At the GFN1-xTB (tight binding) level, zinc-blende GaN shows a volume of 12.9 Å³/atom. As measured, GaN (P63mc) has a volume of 11.52 Å³/atom (diffraction).
At the PBE level, rutile SnO2 (P42/mnm) (at 4.5 GPa) shows a lattice constant a of 4.768 Å, a lattice constant c of 3.216 Å, a density of 6.847 g/cm³, a mean distance to the nearest neighbour of 2.064 Å and a mean distance from the Sn site to its 6 nearest neighbours of 2.070 Å. Experimentally, SnO2 (P42/mnm) at ambient pressure has a = 4.72, c = 3.18 Å (powder, room-temperature XRD). Experimentally, SnO2 (cassiterite, P42/mnm) at ambient pressure has a density of 6.9 g/cm³ (specific gravity).
According to PBE, epsilon-FeSi has a lattice constant a of 4.448 Å, a density of 6.336 g/cm³ and a mean distance to the nearest neighbour of 2.277 Å. Measurements on it find a = 4.495 Å and a density of 6.16 g/cm³ (X-ray).
According to PBE, ZnMn3SSe3 (Pm, #6) has a lattice constant a of 6.705 Å, a lattice constant b of 4.108 Å, a lattice constant c of 7.098 Å, a density of 4.240 g/cm³, a mean distance to the nearest neighbour of 2.469 Å and a β of the conventional cell of 90.20 °.
According to PBEsol, ordered Cd0.5Zn0.5S (Cm, #8) (uniaxial strain ε = +0.5% along [001]) has a computed band gap of 1.36 eV.
According to PET-MAD-S 1.6 (machine-learned potential), BaTiO3 (Pm-3m) (on the lattice of BaTaO3) has a shear modulus (Hill average) of 93.44 GPa, a Young's modulus (Hill average) of 226.0 GPa, an elastic constant C11 of 226.4 GPa, an elastic constant C12 of 81.28 GPa, an elastic constant C44 of 110.7 GPa and a Poisson's ratio (Hill average) of 0.209. Experiment gives unstrained BaTiO3 (P4mm) a shear modulus of 38 GPa (ceramic, 298 K, about 99% dense, ultrasonic) and a Poisson's ratio of 0.34 (296 K). Experiment gives unstrained BaTiO3 (cubic, Pm-3m) a Young's modulus of 120 GPa (ceramic, above Tc), a C11 of 214 GPa, a C12 of 140 GPa and a C44 of 108 GPa (single crystal, paraelectric phase).
According to PBE, SnZrSr2O6 (P4/m, #83) has a mean electron mass of 0.43 m_e.
According to LDA, NbMoHfSe6 (P3m1, #156) (remark: doubtful: it includes the strain energy of another functional's geometry) has an energy of formation of -0.83 eV/atom.
At the r²SCAN level, ordered Mg0.5Zn0.5O (R-3m, #166) (uniaxial strain ε = -1% along [0001]) shows a static permittivity of 15.3.
According to r²SCAN, ScGa3O6 (R-3, #148) (R-3 ordering, 50% unlike pairs) (remark: doubtful) has a hole mass (harmonic mean over directions) of 2.031 m_e.
At the PBEsol level, alpha-VNaO3 shows a shortest distance from O to its first shell of neighbours of 1.642 Å and a longest distance from O to its first shell of neighbours of 1.801 Å.
According to PBEsol, Sn (Ia-3) has a density of states within about 0.2 eV of the Fermi level of 0.302 states/eV per atom.
At the PBE level, In4S3Se3 (R32) (-1.2% biaxial strain in the (10-10) plane) shows a volume of 24.5 Å³/atom.
According to PBE, ordered Hf0.25Zr0.75O2 (P-4m2, #115) (uniaxial strain ε = -0.8% along [001]) has a mean transverse strain of 0.078 %.
At the PBE level, Hg2ZnS2Se (P3m1) (on the lattice of Cd2ZnS2Se) (remark: doubtful) shows a shear modulus (Hill average) of 16.28 GPa, a Young's modulus (Hill average) of 44.58 GPa, an elastic constant C11 of 77.16 GPa, an elastic constant C12 of 43.27 GPa, an elastic constant C13 of 42.67 GPa and an elastic constant C33 of 102.4 GPa.
According to r²SCAN, MnIrB2P2 (P1) (at 6 GPa) (remark: doubtful: the cells may differ in a second way, such as a distortion that only some of them made, so their differences needn't come from the stated change) has a density of states within about 0.2 eV of the Fermi level of 0.109 states/eV per atom.
At the PBE+U level, Ni2NaK2F7 (I4/mmm, #139) shows a net moment of 0.00 μB/atom.
At the GW (G0W0 from PBE) level, ordered WS1.5Se0.5 (Pmm2, #25) shows a computed smallest direct gap of 1.757 eV.
According to PW91, GaInSc2O6 (P-3m1, #164) (biaxially strained by +0.8% in the (0001) plane) has a mean electron mass of 0.29 m_e.
According to PBE, SnSrO3 (Imma, #74) (remark: doubtful: it includes the strain energy of another functional's geometry) has an energy relative to the Pm-3m structure of -36.65 meV/atom.
At the PBE+D3 level, rhombohedral β-CuCNS shows a volume of 17.0 Å³/atom. Measurements on CuCNS (Pbca) find a volume of 16.53 Å³/atom (diffraction).
At the PET-OMAD-S (machine-learned potential) level, ZrZnH6 (R-3m, #166) (at 5 GPa) shows a volume of 6.3 Å³/atom.
At the LDA level, InSe (I4/mcm, #140) (remark: without LO-TO splitting) shows a top optical phonon of 234 cm-1. Experimentally, InSe (gamma (layered), R3m) has a highest zone-centre phonon of 227 cm⁻¹ (Raman).
At the PBE level, Zn2AgPt2Gd (Imm2, #44) (biaxially strained by -1.2% in the (001) plane) shows a net moment of 1.19 μB/atom.
According to PBEsol, NaLaTi2O6 (P4/mmm) (on the lattice of NaLaHf2O6) has a computed smallest direct gap of 1.887 eV.
According to LDA, PdPtSi2 (Pmc21, #26) has a density of states within about 0.2 eV of the Fermi level of 0.255 states/eV per atom.
According to PET-MAD-S 1.6 (machine-learned potential), AgAu2 (Cmcm) (-0.5% biaxial strain in the (001) plane) has an energy relative to the unstrained cell of 0.264 meV/atom and a mean in-plane stress, positive in tension of -0.485 GPa.
At the PBEsol level, fcc Fe (Fm-3m) (remark: not the ground state; doubtful) shows a volume of 10.0 Å³/atom. When it is measured, the volume is 11.58 Å³/atom (diffraction).
According to WC, D019 AlTi3 (uniaxial strain ε = -0.5% along [0001]) has a computed band gap of 0.00 eV. Experimentally, unstrained AlTi3 (P63/mmc) has a band gap of 0 eV (metallic, no gap).
According to PET-OMat-S (machine-learned potential), TeMoO6 (Amm2, #38) (at 6 GPa) has a volume of 13.6 Å³/atom.
According to PBE, SnCu6Sb (Pmm2, #25) (uniaxial strain ε = +1.5% along [001]) (remark: doubtful) has an energy relative to the unstrained cell of 0.714 meV/atom.
At the optB88-vdW+U level, Sn3Eu (P4/mmm, #123) shows a density of states within about 0.4 eV of the Fermi level of 0.411 states/eV per atom and a largest spin moment on one atom of 6.717 μB.